In experiments on NaTa3N5 (Cmcm), the volume is 11.69 Å³/atom (diffraction). At the RPBE level, NaTa$_{3}$N$_{5}$ (Cmcm) (compare: mixture) shows a volume in RPBE of 12.19 Å³ per atom and a formation energy in RPBE of -0.793 eV per atom.